Calculated properties

hexagonal Ni3InSn2 (space group P6/mmm), (0001) plane strained biaxially by -1.5% by WC -> density of states within about 0.2 eV of the Fermi level 0.386 states/eV per atom
tetragonal Zn4SSe2Te (space group P-4m2) by DFT-HSE06 -> computed smallest direct gap 2.072 eV
rock-salt CdSe, under an applied pressure of 0.5 GPa by DFT-HSE06 -> volume 22.8 Å³/atom [experiment: CdSe (P63mc) at ambient pressure: volume = 28.05 Å³/atom (diffraction)]
monoclinic YNbO4 (space group C2/m) by MACE-MPA-0 (machine-learned potential) (remark: without LO-TO splitting) -> highest zone-center phonon 819 cm-1 [experiment: YNbO4 (M fergusonite (monoclinic), C2/c): highest zone-centre phonon = 815 cm⁻¹ (powder, Raman-active modes only, Raman spectroscopy)]
cubic La6LuScO2 (space group Fm-3m), under biaxial strain of +1% in the (001) plane, other dimensions fixed by DFT-r2SCAN -> density of states within about 0.2 eV of the Fermi level 0.847 states/eV per atom, energy relative to the unstrained cell 2.129 meV/atom, mean in-plane stress, positive in tension 1.223 GPa
monoclinic SnSi7 (space group Cm), under biaxial strain of +1.6% in the (001) plane, other dimensions fixed by GW (G₀W₀@HSE06) -> computed smallest direct gap 1.241 eV
monoclinic NiWO4 (space group P2/c), (100) plane strained biaxially by -3% by PBEsol+DMFT (remark: not the ground state) -> computed band gap 3.22 eV [experiment: unstrained NiWO4 (monoclinic wolframite, P2/c): band gap = 3.0 eV (powder, 300 K, optical absorption)]
triclinic Na2TlBiI3Br3 (space group P1) by DFT-r2SCAN (remark: doubtful) -> electron effective mass 1.08 m_e
A15 V3Ge, shear strain of +1.2% between the [001] and [110] directions by HSEsol -> computed band gap 0.00 eV [experiment: unstrained V3Ge (A15, Pm-3n): band gap = 0 eV (a metal, no gap)]
monoclinic Ge3S2Se (space group C2/c) by DFT-HSE06 -> computed smallest direct gap 0.175 eV
monoclinic VSeTe (space group C2/m) by DFT-PBEsol -> density 6.411 g/cm³, mean distance to the nearest neighbour 2.532 Å, lattice constant a 14.39 Å, lattice constant b 3.377 Å, lattice constant c 5.882 Å, β of the conventional cell 111.0 °
SnO2 (space group C2/m) by rSCAN -> computed smallest direct gap 2.134 eV [experiment: SnO2 (P42/mnm): band gap = 3.6 eV (n-type)]
Ga2SiSe (space group I-42d), +1% biaxial strain in the (100) plane, other dimensions held by DFT-r2SCAN -> mean distance to the nearest neighbour 2.443 Å, shortest distance from Si to its first shell of neighbours 2.398 Å, longest distance from Si to its first shell of neighbours 2.399 Å
monoclinic ScInS3 (space group P2_1/m) by DFT-HSE06 -> computed smallest direct gap 2.935 eV
cubic MgRh2Zn (space group Fm-3m), lattice parameters set to MgRh2Si values by vdW-DF-C09 -> density of states within about 0.2 eV of the Fermi level 0.699 states/eV per atom, mean Fermi velocity 5.194 10⁵ m/s
tetragonal Mg2Sc2Pt4B (space group I4/mmm) by DFT (LDA) (remark: doubtful: it includes the strain energy of another functional's geometry) -> formation energy -0.77 eV/atom
rhombohedral Li2MgZnN2 (space group R3m) by DFT-PBEsol -> elastic Debye temperature 742.0 K
orthorhombic LuGeNO2 (space group Imma) by BLYP -> hole mass (harmonic mean over directions) 0.711 m_e
tetragonal HfTiMnNi (space group P4mm) by DFT-HSE06 -> density of states within about 0.2 eV of the Fermi level 0.452 states/eV per atom, mean Fermi velocity 4.302 10⁵ m/s, shear modulus (Hill average) 77.62 GPa, Young's modulus (Hill average) 202.5 GPa, elastic constant C11 302.2 GPa, elastic constant C12 123.5 GPa
cubic Ba3Ca (space group Fm-3m), lattice parameters set to Ba3Sr values by rMS-RPBEl -> density of states within about 0.2 eV of the Fermi level 1.717 states/eV per atom
trigonal Hf2ZrS4Se2 (space group P3m1) by rVV10 -> lowest optical phonon at the zone centre (negative if imaginary) 19.59 cm⁻¹
tetragonal CaAuZn2Sn (space group I4mm), lattice parameters set to CaAuZn2Ge values by DFT-PBEsol -> density of states within about 0.2 eV of the Fermi level 0.377 states/eV per atom
cubic MnZn3Se4 (space group P-43m) by DFT (LDA) -> volume 21.5 Å³/atom
Cs4Li4Te3S (space group I4mm) by DFT-PBEsol -> lowest optical phonon at the zone centre (negative if imaginary) 35.62 cm⁻¹, mean electronic relative permittivity 4.746, long-wavelength refractive index (mean over directions) 2.179, birefringence (extraordinary less ordinary index) -0.097